Calculated properties

Calculations on gamma-InSe (R3m) with r²SCAN+rVV10 yield a conduction-band effective mass of 0.12 m_e. Experiment gives it an electron mass of 0.138 m_e (gamma polytype, rhombohedral, in the basal plane, cyclotron mass measurement).
Calculations on Tl$_3$BiF$_6$ (R3) with r²SCAN+rVV10 yield a mean atomic volume of 19.6 A^3/atom.
Calculations on TaBeB (Pmmm) with r2SCAN meta-GGA yield a mean atomic volume of 9.9 A^3/atom.
Calculations on KScSe$_2$ (R$\bar{3}$m) with HSE06 hybrid DFT yield a calculated E$_g$ (direct) of 3.10 eV.
Calculations on Na$_4$C$_2$N$_4$H$_2$(CN$_2$) (C2) with r2SCAN meta-GGA yield a net spin moment of 0.00 μB/atom.
Calculations on ordered K$_{0.25}$Li$_{0.75}$F (P4mm) (no spin) with r²SCAN+U yield a mean atomic volume of 12.7 A^3/atom.
Calculations on Bi2IBr (C2/m) with HSE06 hybrid DFT yield a calculated E$_g$ (direct) of 0.97 eV. Experiment gives BiBr0.5I0.5 (alloy, C2/m) a band gap of 0.1 eV (77 K, laser ARPES on cleaved).
With r2SCAN meta-GGA, we obtain for KCdAs$_3$O$_6$ (P3c1) a density of 4.11 g/cc, an E$_{hull}$ (compound itself excluded from the hull) of 91 meV per atom and a cohesive energy of the solid of 3.86 eV/atom.